Within r²SCAN+D3(BJ), NbMoSe$_4$ [Pm, #6] is found to have a B$_0$ of 50 GPa.
Within HSE06 hybrid DFT, PbCu3InS4 [Ama2] (on the lattice of BaCu3InS4) is found to have a calculated minimum vertical band gap of 1.803 eV and a median ħω of optical transitions of 5.119 eV.
CClN [Pmmn] (at 3 GPa) was studied in PBEsol+D3(BJ) (remark: doubtful), where its harmonic average of the effective mass of holes over crystal directions equals 1.838 m_0.
Within rSCAN, ZrVN2 [P3m1] (+2% biaxial strain in the (0001) plane) is found to have a N(E) within ~0.4 eV of E$_F$ of 0.594 states/eV per atom.
Within MEAM (force field), TiNi2Al [Fm-3m] (-0.8% biaxial strain in the (001) plane) is found to have a strain energy of 0.503 meV/atom and a mean in-plane stress σ$_∥$ (positive = tensile) of -0.960 GPa.
Within r2SCAN meta-GGA, Ti$_5$In$_4$Ga [P4/mmm, #123] (-3% uniaxial strain along [110]) is found to have a N(E) within ~0.2 eV of E$_F$ of 0.710 states/eV per atom, a strain energy of 6.315 meV/atom and a longitudinal stress in uniaxial tension (+) or compression (−) of -3.472 GPa.
yuanjiangite (AuSn) (-2% biaxial strain in the (0001) plane) was studied in PBEsol+D3(BJ), where its N(E) within ~0.2 eV of E$_F$ equals 0.336 states/eV per atom, its mean Fermi speed equals 11.24 10⁵ m/s and its mean in-plane stress σ$_∥$ (positive = tensile) equals -3.524 GPa.
Within r2SCAN meta-GGA, InScPt$_2$Ga$_2$ [P$\bar{3}$m1, #164] (at 5 GPa) is found to have a volume of 16.7 Å³/atom.
Within r2SCAN meta-GGA, HfTi2Cr2N5 [R3m] is found to have an a-axis length of 3.042 Å, a c lattice constant of 36.28 Å, a crystallographic density D$_x$ of 7.680 g/cc, a mean nearest-neighbour distance of 2.112 Å, a shortest Cr–neighbor distance in the first coordination shell of 2.066 Å and a longest Cr–neighbour distance in the first coordination sphere of 2.131 Å.
Within r2SCAN meta-GGA, post-perovskite CaPtO$_3$ is found to have a crystallographic density D$_x$ of 8.168 g/cc, a mean nearest-neighbour distance of 2.087 Å, an a-axis length of 3.151 Å, a b-axis lattice constant of 9.910 Å, a c lattice constant of 7.374 Å and an average Ca-site bond length (8 nearest neighbors) of 2.439 Å. When it is measured, a = 3.126, b = 9.92, c = 7.351 Å (diffraction, on the paper's own axes).
AgHg$_2$GaS$_4$ [I$\bar{4}$2m, #121] was studied in PET-MAD-S 1.6 (machine-learned potential), where its C$_{44}$ equals 22.96 GPa, its ν$_H$ equals 0.370, its polycrystalline P-wave velocity equals 3.604 km/s, its v$_t$ (polycrystal) equals 1.635 km/s and its Debye temperature (elastic) equals 190.9 K.
Sc$_8$Si [I4/mmm, #139] was studied in r2SCAN meta-GGA, where its E$_f$ equals -0.11 eV per atom.
Within r2SCAN meta-GGA, Al$_2$Si$_2$O$_7$ [Fd$\bar{3}$m, #227] (on the lattice of Sc2Si2O7) (remark: doubtful) is found to have a harmonic average of the effective mass of holes over crystal directions of 1.564 m_0.
Within DFT (PBEsol), CoNi [Pmma, #51] is found to have a longest Co–neighbour distance in the first coordination sphere of 2.470 Å.
Within SOGGA11, Ag$_7$Ni$_2$ [Fmmm, #69] is found to have a volume of 16.8 Å³/atom.
Nb$_2$Mn$_3$Co [R$\bar{3}$m, #166] was studied in DFT (PBEsol), where its volume equals 12.6 Å³/atom.
Within PET-OMat-S (machine-learned potential), EuNi2In2 [C2/m] (remark: without LO-TO splitting) is found to have an ω$_{max}$(Γ) of 221 cm^-1.
Ti$_2$Ir$_2$Zn [P4/mbm, #127] was studied in r2SCAN meta-GGA, where its E$_f$ equals -0.70 eV per atom.
Within DFT (PBEsol), Nb$_3$HfO$_8$ [Pmmm, #47] (+2% uniaxial strain along [100], other dimensions held) is found to have a N(E) within ~0.4 eV of E$_F$ of 0.503 states/eV per atom, a strain energy of 5.167 meV/atom and a longitudinal stress in uniaxial tension (+) or compression (−) of 7.186 GPa.
NiLi$_2$Mn$_2$O$_6$ [R3, #146] was studied in r2SCAN meta-GGA (remark: doubtful: it includes the strain energy of another functional's geometry), where its E$_f$ equals -1.99 eV per atom.
Ag3P11 [Cm] (+1% biaxial strain in the (100) plane) was studied in r²SCANh, where its strong-absorption onset (α = 10 μm⁻¹) equals 2.411 eV, its 589 nm reflectivity equals 33.78 %, its RI at 589 nm equals 3.772, its k at 589 nm equals 0.107, its RI at 193 nm equals 1.941 and its k at 193 nm equals 2.274.
Within PET-OMat-S (machine-learned potential), VCo$_6$Ge [P4/mmm, #123] (-1% biaxial strain in the (001) plane) is found to have a strain energy of 1.429 meV/atom and a mean in-plane stress σ$_∥$ (positive = tensile) of -2.063 GPa.
Cd$_4$STe$_3$ [P3m1, #156] was studied in vdW-DF-cx, where its volume equals 31.8 Å³/atom.
Within DFT-LDA, TiMo$_4$Al [C2/m, #12] (-1.5% uniaxial strain along [001]) is found to have a N(E) within ~0.2 eV of E$_F$ of 0.812 states/eV per atom.
Within HSE06 hybrid DFT, Pb$_2$FeBiO$_6$ [Fm$\bar{3}$m, #225] (remark: doubtful: it includes the strain energy of another functional's geometry) is found to have an E$_f$ of -1.05 eV per atom.
Within DFT (PBEsol), Mn2Ni2PdCu [P4/mmm] is found to have a N(E) within ~0.4 eV of E$_F$ of 0.602 states/eV per atom, a spin polarization near the Fermi level of -1.41 %, a maximum local spin moment of 3.525 μB and a total energy with respect to the I4/mmm configuration with 67% unlike-atom pairs of -15.61 meV/atom.
Within DFT (PBEsol), Mn$_7$Pd$_9$ [I4/mmm, #139] (+1.2% biaxial strain in the (110) plane) (remark: not the ground state) is found to have a volume of 14.6 Å³/atom.
C$_{48}$H$_{20}$Cl$_4$ [P$\bar{1}$, #2] was studied in rVV10, where its a-axis length equals 3.946 Å, its b-axis lattice constant equals 14.03 Å, its c lattice constant equals 14.69 Å, its crystallographic density D$_x$ equals 1.653 g/cc, its mean nearest-neighbour distance equals 1.249 Å and its shortest H–neighbor distance in the first coordination shell equals 1.082 Å. In experiments on it, a = 4.074, b = 14.151, c = 14.771 Å (single crystal, 200 K, single-crystal X-ray diffraction, on the paper's own axes).
Within HSE06 hybrid DFT, Au$_2$MoO$_4$ [Fd$\bar{3}$m, #227] is found to have a crystallographic density D$_x$ of 8.658 g/cc, a mean nearest-neighbour distance of 1.988 Å, an a-axis length of 9.472 Å and an average Au-site bond length (6 nearest neighbors) of 2.544 Å.
Within r2SCAN meta-GGA, Mg$_2$Cu$_3$SbO$_6$ [R$\bar{3}$c, #167] (-2.4% biaxial strain in the (10-10) plane) is found to have a volume of 11.5 Å³/atom.
Hg$_3$Zn$_5$S$_5$Se$_3$ [P3m1, #156] (-1% biaxial strain in the (0001) plane) was studied in MACE-MPA-0 (machine-learned potential), where its volume equals 23.6 Å³/atom.
Within r2SCAN meta-GGA, La4InGaN2 [P-6m2] is found to have a volume of 25.1 Å³/atom.